Task: estimate the PBEsol result for Cd5ZnSeS3Te2 (Cm).
Answer: lowest optical phonon at the zone centre (negative if imaginary) 31.09 cm⁻¹

Q: What does SevenNet-l3i5 (machine-learned potential) give for CsScS2 (R-3m)?
A: The shear modulus (Hill average) is 26.57 GPa, the Young's modulus (Hill average) is 67.10 GPa, the elastic constant C11 is 84.14 GPa, the elastic constant C12 is 27.70 GPa, the elastic constant C13 is 27.13 GPa and the elastic constant C33 is 92.01 GPa.

Q: What does MACE-MPA-0 (machine-learned potential) give for TiFeCoSi (F-43m, No. 216) ((001) in-plane biaxial strain of -0.75%)?
A: The lowest optical phonon at the zone centre (negative if imaginary) is 243.2 cm⁻¹.

Q: What does r²SCAN give for ordered Zn0.5Cd0.5S0.5Se0.5 (Pmc21, No. 26)?
A: The calculated band gap is 1.72 eV.
In experiments on Zn0.5Cd0.5S0.5Se0.5 (wurtzite, P63mc), the band gap is 2.45 eV (film, 300 K, optical transmission).

Task: estimate the SevenNet-l3i5 (machine-learned potential) result for Sn2Nb2O7 (C2/m, No. 12).
Answer: volume 14.4 Å³/atom

Task: estimate the PET-OMAD-S (machine-learned potential) result for Hf2Ti3Pt (R-3m).
Answer: lowest optical phonon at the zone centre (negative if imaginary) 53.52 cm⁻¹

Q: What does LDA+SOC give for LiLaS2 (R3m) (remark: doubtful)?
A: The mean electron mass is 1.10 m_e.

Task: estimate the PBEsol result for LiO (C2/m) (at 3 GPa).
Answer: longest distance from Li to its first shell of neighbours 2.015 Å and change in volume -3.824 %

Q: What does PBEsol give for TlGaAlP3 (P3m1) (remark: without LO-TO splitting)?
A: The top optical phonon is 433 cm-1.

Task: estimate the r²SCAN result for ordered W0.5Mo0.5Si2 (P4/nmm, No. 129).
Answer: phonon-limited resistivity at 300 K 13.7 μΩ cm

Q: What does PBEsol give for MgSnSbBi (R3m, No. 160)?
A: The lowest optical phonon at the zone centre (negative if imaginary) is 23.91 cm⁻¹.

Q: What does PBEsol give for HfHgS2 (P3m1, No. 156) (remark: doubtful: the gap is so narrow that the bands may be crossed or inverted)?
A: The calculated smallest direct gap is 0.233 eV.

Task: estimate the PET-OMAD-S (machine-learned potential) result for SrMg2N2 (P-3m1, No. 164).
Answer: shear modulus (Hill average) 75.15 GPa, Young's modulus (Hill average) 179.3 GPa, elastic constant C11 193.3 GPa, elastic constant C12 50.71 GPa, elastic constant C13 49.96 GPa and elastic constant C33 188.6 GPa

Task: estimate the r²SCAN result for SrIn2P2 (R-3m, No. 166).
Answer: elastic Debye temperature 310.2 K

Q: What does r²SCAN+D3(BJ) give for As2S3 (C2/m, No. 12)?
A: The energy of formation is -0.16 eV/atom.
When As2S3 (amorphous) is measured, the formation enthalpy is -66.9 kJ/mol (298.15 K).

Q: What does r²SCAN give for Au4In7Sn (P-43m, No. 215) (remark: doubtful)?
A: The density of states within about 0.4 eV of the Fermi level is 0.311 states/eV per atom.

Task: estimate the PBEsol+DMFT result for CrCl3 (R-3c, No. 167).
Answer: largest lasting moment of a d shell in the paramagnet 3.046 μB and largest instantaneous moment of a d shell 3.208 μB

Task: estimate the r²SCAN result for HfIrSi2 (Pmn21, No. 31).
Answer: phonon-limited resistivity at 300 K 83.4 μΩ cm

Q: What does PET-OMat-S (machine-learned potential) give for ordered Mg0.5Zn0.5Se (R3m, No. 160) ((0001) in-plane biaxial strain of +3%)?
A: The mean lattice thermal conductivity at 300 K is 7.368 W/(m K), the lattice thermal conductivity across the c axis at 300 K is 7.538 W/(m K), the lattice thermal conductivity along the c axis at 300 K is 7.028 W/(m K) and the mean lattice thermal conductivity at 300 K with a single isotope of each element is 7.613 W/(m K).

Q: What does PET-OMat-S (machine-learned potential) give for Mg2GeO4 (Imma) (-1% uniaxial strain along [001])?
A: The energy relative to the unstrained cell is 0.612 meV/atom and the uniaxial stress, positive in tension is -1.883 GPa.

Task: estimate the optB86b-vdW result for Li3NbO4 (I-42m).
Answer: mean electron mass 2.73 m_e

Q: What does HSE06 give for Ba2Cu2CoO2S2 (I4/mmm) (at 9 GPa)?
A: The net moment is 0.30 μB/atom.

Q: What does PET-OMat-S (machine-learned potential) give for RuAu3 (Pm-3m)?
A: The longitudinal speed of sound in a polycrystal is 3.207 km/s, the transverse speed of sound in a polycrystal is 1.182 km/s and the elastic Debye temperature is 155.4 K.

Task: estimate the HSE06 result for Ba4AuZn (P4/mmm).
Answer: energy of formation -0.30 eV/atom